{"compound": "lautite (CuAsS)", "observed": "formation enthalpy -64.3 kJ/mol, or -0.222 eV per atom (at 298 K, by electromotive force measurements)", "method": "PET-MAD-S 1.6 (machine-learned potential)", "E_f [eV per atom]": -0.26}
{"compound": "Mg4P2Se", "space_group": "P4/mmm, No. 123", "system": "neutral V_P, pure-element reservoirs, 28-atom supercell", "method": "PET-OMat-S (machine-learned potential)", "formation energy E_f [eV]": 0.52}
{"compound": "PtSiCSn", "space_group": "R3m, No. 160", "system": "As_Sn (3-fold site), 12.5% As substitution", "method": "rev-vdW-DF2", "mean density of states in a window of roughly ±0.4 eV centred on E_F [states/eV per atom]": 0.252}
{"compound": "NiFe", "space_group": "P4mm, No. 99", "system": "(110)-oriented surface, 3.5 Å thin film", "method": "PBE", "avg. NN distance r_NN [Å]": 2.418, "slab thickness between the outermost nuclei [Å]": 1.772, "minimum atomic pair distance r_min [Å]": 2.400}